hybrid DFT (HSE06) predicts that beta-InSe has a theoretical min. direct gap of 1.20 eV and a theoretical energy gap including spin-orbit interaction of 1.17 eV. When it is measured, the band gap is 1.28 eV and the band gap is 1.27 eV (300 K, optical absorption).
hybrid DFT (HSE06) gives BeMo2CN2 (space group R3m) a theoretical band gap Eg of 0.00 eV.
r²SCAN+rVV10 predicts that V2Au3P3 (space group P-6m2) has an enthalpy of formation of -0.34 eV per atom.
DFT (r2SCAN) predicts that Ti2Ta2N3 (space group R-3m) has an enthalpy of formation of -1.51 eV per atom.
DFT (r2SCAN) predicts that MgMn2NiAs2 (space group P-4m2) has a magnetic moment per atom of 0.00 μB per atom.
DFT (r2SCAN) gives Ba2LaTaO6 (space group Fm-3m) a shear modulus μ of 49 GPa and an E of 132 GPa.
DFT (r2SCAN) gives Cr5C2Se (space group Cmmm) (remark: the magnetic order is undecided) a magnetic moment per atom of 0.16 μB per atom.
DFT (r2SCAN) gives Ta2Mn3Si (space group P63/mmc) an enthalpy of formation of -0.35 eV per atom.
r²SCAN+U+rVV10 gives CuCrF8 (space group Cmcm) a theoretical band gap Eg of 1.14 eV.
HSEsol predicts that Ba2Sb2Te5 (space group P212121) has a volume per atom of 35.4 Å³ per atom.
r²SCAN+U predicts that Cu5O4 (space group Cmmm) has an E_hull (compound itself excluded from the hull) of 87 meV atom⁻¹.
DFT (r2SCAN) predicts that FeSn2(312) surface (space group I4/mcm) has an electron work function of 4.25 eV.